Simulation summary

- ordered Ge1.5Si1.5N4 (space group Cc): LDA (remark: doubtful) hole effective mass (harmonic mean over directions) 1.389 m_0
- shandite Ni3Sn2S2, +2% biaxial strain parallel to (11-20): PBEsol strain along the (11-20) plane normal -1.790 %
- VNbSe4 (space group Cmmm), +2% biaxial strain parallel to (001): LDA electronic DOS in a window of about ±0.2 eV centered on the Fermi energy 0.779 states/eV per atom, largest local spin magnetic moment μ_spin 0.000 μB
- ordered In0.5Ga0.5N (space group Cm), uniaxially strained by -1.6% along [100]: GLLB-SC calculated minimum direct band gap 1.044 eV [measured: In0.5Ga0.5N (alloy, wurtzite, P63mc): band gap = 1.75 eV (film, 295 K, optical absorption)]